First-principles data

PBEsol+DMFT at 600 K with a fixed double counting predicts that beta-TiFeH (Pmma) has a magnetic-ion share of the DMFT DOS at the gap edge where that share is smaller (0 if gapless or if a wide band sets the gap) of 0.0 %. r2SCAN gives vacancy-ordered double perovskite rubidium hexachlorostannate (#225) an average volume per atom of 29.3 Å³/atom. Experimentally, it has a volume of 28.94 Å³/atom (diffraction).